Computed values

As measured, undoped KBe2BO3F2 (R32) has an optical gap of 9.7 eV (7 K, lowest). We ran revPBE on the neutral Vac(Be) defect in KBBF (KBe2BO3F2) (36-atom simulation cell) and found that its calculated maximum bandgap in the neighbourhood of the Fermi energy is 5.852 eV and its calculated occupied-unoccupied gap is 0.026 eV.
When the Br(S) defect (site 3 of 6) in ordered Hg0.5Zn0.5S (No. 8) (sublattice concentration 1/18) is calculated with DFT-LDA, the calculated maximum bandgap in the neighbourhood of the Fermi energy is 0.225 eV and the calculated occupied-unoccupied gap is 0.000 eV.
We ran GGA-PBE on the As(S) defect in a sheet of gallium monosulfide (GaS) (doped with 25% arsenic, biaxially strained in-plane by +1.2%) (remark: doubtful: the moment doesn't fit the electron count, so bands are partly filled on this k-mesh) and found that its calculated maximum bandgap in the neighbourhood of the Fermi energy is 1.160 eV and its calculated occupied-unoccupied gap is 0.000 eV.
When the Ge(Sb) defect (next to 2 Ga and 2 In) in InGa2AlSb4 (No. 25) (with 25% germanium) is calculated with r2SCAN+rVV10, the calculated maximum bandgap in the neighbourhood of the Fermi energy is 0.397 eV and the calculated occupied-unoccupied gap is 0.000 eV.
We ran r2SCAN+D3(BJ) on W2S2SeTe (No. 156) and found that its calculated maximum bandgap in the neighbourhood of the Fermi energy is 0.654 eV and its calculated occupied-unoccupied gap is 0.654 eV.
When a neutral O vacancy (next to 1 Al) in In2GaAlO6 (P-6m2) (30-atom cell) is calculated with PBE0@PBE, the calculated maximum bandgap in the neighbourhood of the Fermi energy is 1.755 eV and the calculated occupied-unoccupied gap is 1.635 eV.
When Al3As2Sb (I-4m2) is calculated with GGA-PBE, the calculated maximum bandgap in the neighbourhood of the Fermi energy is 1.177 eV and the calculated occupied-unoccupied gap is 1.177 eV.
When the neutral Te(i) defect in ordered CdSe0.5Te0.5 (No. 115) (32-atom simulation cell) is calculated with PBE+D3(BJ), the calculated maximum bandgap in the neighbourhood of the Fermi energy is 0.571 eV and the calculated occupied-unoccupied gap is 0.571 eV.